DFT results

crystal, symmetry, system, functional, remark, result, measured
SnSi₂O₆, C2, -, DFT-PBE, -, mean atomic volume 14 Å³ per atom, -
Al4P2AsSb, P1, "neutral As-on-P antisite (site 2 of 2), 32-atom cell, from the pure elements", MACE-MPA-0 (machine-learned potential), -, ΔE_f 0.2 eV, -
Mg2Zn2Si4P5N3, P1, -, SevenNet-l3i5 (machine-learned potential), -, mean atomic volume 16 Å³ per atom, -
Ti3Sn, Pm-3m, "(111) surface, 7.2 Å film", revPBE, doubtful: it includes the strain energy of another functional's geometry, surface energy 1.4 J/m^2, -
SiC₇, P4̄3m, -, DFT-PBEsol, -, VRH shear modulus G 341.4 GPa; Hill-averaged Young's modulus 773.1 GPa; ΔH_mix from the Fd3̄m end members C and Si 433.6 meV/atom; Poisson's ratio from the Hill-averaged bulk and shear moduli 0.132; Vickers hardness (empirical model) 51.55 GPa; isotropic aggregate V_P 15.34 km/s, -
I-Cu2WS4, I-42m, -, HSE03, -, computed min. direct gap 2.472 eV, -
BiSbS2I2, Pmc21, -, PET-MAD-S 1.6+D3(BJ) (machine-learned potential), -, formation enthalpy -0.6 eV per atom, -
GaInNSb, P3m1, -, DFT-PBEsol, -, mean atomic volume 21 Å³ per atom, -
tetrataenite (FeNi), -, "(110) face, 3.5-Å-thick slab", DFT-PBEsol, -, surface energy 2.7 J/m^2, -
L12 NiFe₃, -, -, DFT-PBEsol, -, formation enthalpy 0.1 eV per atom, -
TaNb2N3, P-6m2, "(11-20) surface, 4.4 Å film", DFT-PBEsol, -, E_vac − E_F 4.0 eV, -
CuMgO₂, Pmn2₁, "(100) face, 6.6-Å-thick slab", DFT-PBE, -, computed band gap E_g 0.4 eV, -
Zr₂TiHfO₈, I4̄2m, "Hf-site vanadium, substituted fraction x = 1/5", LDA+U, -, net μ_spin per cell 1 Bohr magnetons; largest local magnetic moment (spin contribution) 1.117 Bohr magnetons, -
AgSi₄, Fmmm, -, vdW-DF-cx, -, computed band gap E_g 0.0 eV, -
ordered NaBr₀.₂₅Cl₀.₇₅, Pm3̄m, -, PBEsol+D3(BJ), -, θ_D from elastic constants 296.1 K, -
AlScYN₃, P2/m, -, DFT (LDA), doubtful: the gap is so narrow that the bands may be inverted, m_h* (harmonic average over directions) 0.429 m_0, -
chalcopyrite CdSnP2, I-42d, -, r2SCAN0, -, computed max. energy gap near E_F 2.002 eV; computed energy gap between occupied and unoccupied states 2.002 eV, band gap = 1.17 eV
In₂MoWAs₂, C2/m, "(100) face, 18.7-Å-thick slab", PET-OMat-S (machine-learned potential), -, surface energy 0.2 J/m^2, -
Al₄In₂P₃As₃, Cm, "Si_P defect (next to 1 Al and 3 In), 16.7% Si-doped", DFT-r2SCAN, -, computed max. energy gap near E_F 1.328 eV; computed energy gap between occupied and unoccupied states 0.000 eV, -
AlBN₂, R3m, "Si_N defect (site 4 of 4), substituted fraction x = 1/16", DFT-PBE, -, substitutional energy 5.6 eV, -
tantalum(IV) selenide, P6₃/mmc, "S_Se defect, substituted fraction x = 1/16", optB88-vdW, doubtful, DOS within ~0.4 eV of E_F 0.646 states/eV per atom, -
HfTiNb2Ge8, C222, -, DFT (LDA), doubtful: it includes the strain energy of another functional's geometry, mixing energy relative to TiNbGe₄ and HfNbGe₄ in the F222 structure 0.540 meV/atom, -
ordered Ga₀.₇₅Al₀.₂₅As, P3m1, "Al_As× defect (site 4 of 4), supercell size: 32 atoms", DFT-PBE, -, average outward displacement of the defect's nearest neighbors 0.035 angstrom; largest displacement of a host atom 0.069 angstrom, -
W₃GeSi₅, Fmm2, "(010) face, 13.8-Å-thick slab", PET-OMat-S (machine-learned potential), -, surface energy 2.0 J/m^2, -
Li₃NaB₄O₈, P1, -, SevenNet-l3i5 (machine-learned potential), doubtful: the cell and its end members may not have kept one structure, mixing energy relative to LiBO₂ and NaBO₂ in the P21/c structure 14.36 meV/atom, -
ditantalum pentoxide, Cmmm, "(010) face, 13.0-Å-thick slab", DFT-r2SCAN, doubtful: it includes the strain energy of another functional's geometry, surface energy 0.8 J/m^2, -
ordered In₀.₂₅Al₀.₇₅N, P3m1, "(112̄0) face, 8.0-Å-thick slab", DFT-r2SCAN, -, valence band maximum below the vacuum level 5.4 eV, -
YBe₂N₂Br, P6̄m2, -, DFT-PBE, doubtful, DOS within ~0.4 eV of E_F 0.281 states/eV per atom, -
wurtzite AlN, P63mc, "Cd substituting for Al, 1 in 36", DFT-r2SCAN, -, net μ_spin per cell 1 Bohr magnetons; largest local magnetic moment (spin contribution) 0.168 Bohr magnetons, -
ZrTiO4, I-4m2, "(100) surface, 7.8 Å film", DFT-PBEsol, -, conduction band minimum below the vacuum level 3.8 eV, -
antifluorite disodium selenide, -, "(110) face, 9.7-Å-thick slab", DFT-PBE, -, conduction band minimum below the vacuum level 2.6 eV, -
ReMoS₄, Pm, "nanosheet, 3-layer-thick film", optB86b-vdW, -, DOS within ~0.2 eV of E_F 0.477 states/eV per atom, -